Calculated properties

According to DFT (PBE), hcp elemental magnesium in P63/mmc has a calculated density of 1.764 g cm⁻³, a mean nearest-neighbour distance of 3.180 Å, a unit-cell edge length a of 3.193 Å, a c lattice constant of 5.182 Å and a Mg-site bond length averaged over the 12 nearest neighbours of 3.186 Å. Experiment gives Mg (P63/mmc) a density of 1.74 g/cm³ (HCP, 298 K) and a = 3.209, c = 5.211 Å (hcp, powder, 300 K, X-ray diffraction).